First-principles data

Formula & Space group & Case & Method & Remark & Static ε$_{r}$ & experiment \\
\hline
ordered Ga$_{0.5}$Al$_{0.5}$BN$_{2}$ & No. 8 & +3% uniaxial strain along [001], other dimensions held & PBEsol & - & 11.0 & - \\
α-CaF$_{2}$ & - & - & LDA & - & 7.2 & static permittivity 6.8 (fluorite) \\
AlTaO$_{4}$ & No. 119 & -1% biaxial strain in the (001) plane & PBE & - & 15.5 & - \\
RbI & Fm-3m & on the lattice of RbBr & r2SCAN & - & 4.0 & unstrained RbI (NaCl structure, Fm-3m): static permittivity 5 (350 K) \\
PtCs2Cl6 & Fm-3m & uniaxial strain ∥ [001]: -0.75% & PBE & - & 6.0 & - \\
MgLa2TiO6 & R-3 & - & PBE & - & 78.0 & La(Mg0.5Ti0.5)O3 (alloy, cubic): static permittivity 26.5 \\
Mg$_{4}$TiN$_{4}$ & No. 215 & on the lattice of Mg4ZrN4 & PBE & - & 20.8 & - \\
LaAlO$_{3}$ & No. 140 & +3% biaxial strain in the (001) plane & PBE & - & 41.8 & unstrained LaAlO3 (rhombohedral perovskite, R-3c): static permittivity 23.4 (ceramic, 298 K, microwave frequency) \\
ordered Hf$_{0.25}$Zr$_{0.5}$Ti$_{0.25}$O$_{2}$ & No. 21 & +1.5% shear strain between [010] and [100] & PBEsol & - & 21.6 & - \\
AlBN$_{2}$ & No. 8 & +1% biaxial strain in the (001) plane & PBE & - & 11.2 & - \\
rutile GeO$_{2}$ & - & - & PBE & doubtful & 15.3 & static permittivity 14.5 (single crystal, in the basal plane, infrared reflectance) \\
LiPF6 & R-3 & +3% biaxial strain in the (0001) plane, other dimensions held & PBE & - & 7.7 & - \\
fluorite-type PbF$_{2}$ & - & - & PBEsol & - & 29.5 & static permittivity 29 (fluorite, single crystal, 298 K) \\
ZnSe & No. 186 & on the lattice of ZnS & PBEsol & - & 8.7 & unstrained ZnSe (F-43m): static permittivity 9.1 (unclamped) \\
CdIn$_{2}$Se$_{4}$ & No. 111 & - & PBEsol & doubtful & 11.8 & - \\
ordered Sn$_{0.5}$Si$_{0.5}$O$_{2}$ & No. 65 & on the lattice of TiSiO4 & PBE & - & 11.0 & - \\
ordered Mg$_{0.2}$Zn$_{0.8}$S & No. 160 & +1.5% biaxial strain in the (0001) plane & PBE & - & 9.2 & - \\
anatase TiO$_{2}$ & - & +2.4% biaxial strain in the (001) plane & PBE & doubtful & 233.5 & unstrained TiO2 (anatase, I41/amd): static permittivity 31 \\
SnSSe & No. 10 & - & PBE+D3(BJ) & doubtful & 18.3 & - \\
Cs2SiF6 & Fm-3m & - & PBEsol & - & 5.7 & - \\
SnF$_{2}$ & No. 92 & -1% biaxial strain in the (110) plane & PBE & - & 14.9 & - \\
BaCaTi2O6 & Amm2 & - & PBEsol & - & 37.5 & - \\
YLuO$_{3}$ & No. 156 & - & PBEsol & - & 19.0 & - \\
beta-Zr$_{2}$N$_{2}$S & - & - & PBEsol & - & 22.4 & - \\